Within PBEsol, MnP-type nickel germanide (uniaxial strain ε = +2.4% along [100]) is found to have a volume of 13.2 Å³ per atom. Measurements on unstrained NiGe (Pnma) find a volume of 13.40 Å³/atom (diffraction).
tantalum pentoxide (#25) (under biaxial strain of -2% in the (001) plane) was studied in PBE, where its volume equals 12.4 Å³ per atom. In experiments on unstrained Ta2O5 (Pmmm), the volume is 12.73 Å³/atom (diffraction).
Ru₂FeNi (#12) (under biaxial strain of -1.2% in the (001) plane) was studied in PBEsol, where its volume equals 12.0 Å³ per atom.
CsCl-type rhodium aluminide was studied in r2SCAN, where its volume equals 13.4 Å³ per atom.
NaSnIBr₂ (#123) was studied in PET-MAD-S 1.6 (machine-learned potential), where its volume equals 41.0 Å³ per atom.
Within PBE+D3, gallium arsenide (#194) is found to have a volume of 19.4 Å³ per atom. Experiment gives GaAs (F-43m) a volume of 22.59 Å³/atom (diffraction).
MoReS₂Se₂ (#8) (under biaxial strain of +0.8% in the (100) plane) was studied in PBE+D3(BJ), where its volume equals 18.3 Å³ per atom.
Within revTPSS, BaAl2HfO6 (P4/mmm) is found to have a volume of 10.4 Å³ per atom.
Mg2CdZnO4 (P3m1) (at 6 GPa) was studied in LDA, where its volume equals 12.0 Å³ per atom.
CdHg₂Te₃ (#5) (uniaxial strain ε = +3% along [100]) was studied in LDA, where its volume equals 29.5 Å³ per atom.
NbTiO₄ (#31) was studied in PBEsol, where its volume equals 11.0 Å³ per atom.
ScInO₃ (#167) was studied in PBE, where its volume equals 12.7 Å³ per atom.
Within SevenNet-l3i5+D3(BJ) (machine-learned potential), α-NaOH (Cmcm) (started as Cmcm) is found to have a volume of 10.5 Å³ per atom. When NaOH (P21/m) is measured, the volume is 10.98 Å³/atom (diffraction).
Cd₃ZnSeTe₃ (#160) (pressure: 1 GPa) was studied in PET-OMat-S (machine-learned potential), where its volume equals 32.2 Å³ per atom.
ordered Ta₀.₇₅Nb₀.₂₅C (#47) was studied in r2SCAN, where its volume equals 11.2 Å³ per atom.
Within PBE, Ti₆Co₃Al₇ (#25) (pressure: 15 GPa) is found to have a volume of 13.4 Å³ per atom.
Within rigid-ion Morse (force field), BST50 (#38) (under biaxial strain of +3% in the (001) plane) (remark: doubtful) is found to have a volume of 13.0 Å³ per atom.
Within PBE, ZrTiO4 (P-4m2) (at 6 GPa) is found to have a volume of 10.5 Å³ per atom.
Within optB88-vdW, CdI2-type hafnium diselenide is found to have a volume of 25.5 Å³ per atom.
Within rigid-ion Morse (force field), MgZn₂O₃ (#8) (under biaxial strain of +1% in the (001) plane) is found to have a volume of 11.8 Å³ per atom.
W₂Pt (#225) was studied in EAM (force field), where its volume equals 19.1 Å³ per atom.
Within PBE+D3(BJ), VMn3O8 (R-3m) (+2.25% uniaxial strain along [11-20]) is found to have a volume of 11.0 Å³ per atom.
Within GFN1-xTB (tight binding), ordered Ge₀.₇₅Si₀.₂₅ (#156) is found to have a volume of 23.7 Å³ per atom.
Within PBEsol, KYHf₂O₆ (#38) is found to have a volume of 13.8 Å³ per atom.